MACE-MPA-0+D3(BJ) (machine-learned potential) predicts that GaNbC2 [#186] has a lowest optical phonon at the zone centre (negative if imaginary) of 62.98 cm⁻¹.
HSEsol gives TiHf2O6 [C222] (+2.4% shear strain between [100] and [010]) a calculated smallest direct gap of 6.119 eV.
PET-MAD-S 1.6 (machine-learned potential) predicts that Ga2PSb [#115] has a lowest optical phonon at the zone centre (negative if imaginary) of 78.44 cm⁻¹.
GGA-PBE predicts that Mg3ZnSi2O8 [R-3m] (+1.6% biaxial strain in the (0001) plane) (remark: doubtful) has a hole mass (harmonic mean over directions) of 1.447 m_e.
r²SCAN gives Hf3ZrN2 [#38] a calculated band gap of 0.00 eV.
GGA-PBE gives Ta [#229] a bulk modulus of 195 GPa. Experiment gives it a bulk modulus of 197.8 GPa (polycrystal, ultrasonic interferometry with X-ray diffraction to 12 GPa).
GGA-PBE predicts that 3C-SiC [F-43m] (+1% biaxial strain in the (001) plane) has an energy relative to the unstrained cell of 2.696 meV/atom and a mean in-plane stress, positive in tension of 4.122 GPa.
GGA-PBE gives HfPtSi4 [#38] (constrained to the TiPtSi4 lattice) a density of states within about 0.2 eV of the Fermi level of 0.436 states/eV per atom.
PET-OMat-S (machine-learned potential) predicts that Ga3PNSb [#44] has a shear modulus (Hill average) of 34.13 GPa and a Young's modulus (Hill average) of 88.58 GPa.
r²SCAN predicts that NaI [#225] (uniaxial [111] strain of -4.5%, laterally clamped) (remark: doubtful: differences from other cells or methods may come from unequal k-meshes, smearings or other settings; without LO-TO splitting) has a highest zone-center phonon of 130 cm-1. Experimentally, NaI (Fm-3m) has a highest zone-centre phonon of 115 cm⁻¹ (film, far-infrared transmission).
DFT-LDA predicts that Mo2S2SeTe [#156] (-2% uniaxial strain parallel to [11-20]) has a calculated smallest direct gap of 0.685 eV.
optB88-vdW gives SiO2 [#56] ((100) biaxial strain, ε = +2%) an electron effective mass of 0.54 m_e. As measured, SiO2 (amorphous) has an electron mass of 0.5 m_e (film, tunnelling effective mass, thermally grown thin oxide, Fowler-Nordheim tunnelling).
PBE+D3(BJ) gives WReS2Se2 [#164] a volume of 18.3 Å³/atom.
DFT-LDA gives NiSi2 [Fm-3m] (+0.75% biaxial strain in the (001) plane) a volume of 12.7 Å³/atom. In experiments on unstrained NiSi2 (Fm-3m), the volume is 13.17 Å³/atom (diffraction).
SevenNet-0 (machine-learned potential) gives CdMnSSe [#8] (remark: without LO-TO splitting) a highest zone-center phonon of 268 cm-1.
PBE+U gives K3MnCo2F9 [#194] a volume of 15.2 Å³/atom.
MACE-MPA-0 (machine-learned potential) gives La4YLuO9 [#8] (remark: without LO-TO splitting) a highest zone-center phonon of 537 cm-1.
LAK gives CdHgSSe [R3m] (+0.8% uniaxial strain along [0001]) a volume of 29.1 Å³/atom.
GGA-PBEsol predicts that SnSi2Ge3 [I-4m2] has a volume of 23.4 Å³/atom.
GGA-PBE gives β1-PdZn a density of states within about 0.2 eV of the Fermi level of 0.219 states/eV per atom, a mean Fermi velocity of 11.18 10⁵ m/s, a shear modulus (Hill average) of 50.60 GPa, a Young's modulus (Hill average) of 135.6 GPa, an elastic constant C11 of 215.4 GPa and an elastic constant C12 of 86.80 GPa.
PBE+D3(BJ) gives GeSiO4 [#65] a lowest optical phonon at the zone centre (negative if imaginary) of 166.8 cm⁻¹.
rev-vdW-DF2 gives Pb2SSe [#38] a volume of 27.4 Å³/atom.
SevenNet-0 (machine-learned potential) predicts that NaCa2LaTi4O12 [#111] has a lowest optical phonon at the zone centre (negative if imaginary) of -122.9 cm⁻¹.
r²SCAN+D3(BJ) predicts that GaBNAs [#187] (constrained to the GaBNP lattice) has a mean distance to the nearest neighbour of 1.839 Å and a mean distance from the As site to its 3 nearest neighbours of 1.839 Å.
GGA-PBEsol predicts that vacancy-ordered double perovskite Rb2SnBr6 [Fm-3m] (+3% biaxial strain in the (110) plane, other dimensions held) has a calculated smallest direct gap of 1.237 eV.
GGA-PBEsol predicts that Mg3ZnO4 [#47] (-3% uniaxial strain parallel to [100]) has a static dielectric constant of 12.3.
GGA-PBE predicts that Co3RhAl4 [#229] has a density of states within about 0.2 eV of the Fermi level of 0.410 states/eV per atom.
r²SCAN+D3(BJ) predicts that NbCl2I2 [Immm] has a density of 4.590 g/cm³, a mean distance to the nearest neighbour of 2.527 Å, a lattice constant a of 7.567 Å, a lattice constant b of 8.186 Å, a lattice constant c of 9.757 Å and a mean distance from the Nb site to its 2 nearest neighbours of 2.322 Å.
DFT-LDA gives CdGa5P4 [R3m] a formation energy of -0.22 eV/atom.
GGA-PBEsol predicts that TaNb4P5 [#12] has a density of states within about 0.2 eV of the Fermi level of 0.596 states/eV per atom.
rSCAN gives SnZnSi2O6 [#15] ((100) biaxial strain, ε = +2.25%) an electron effective mass of 1.11 m_e.
GGA-PBEsol gives ZnAuGe2 [#31] a calculated band gap of 0.00 eV.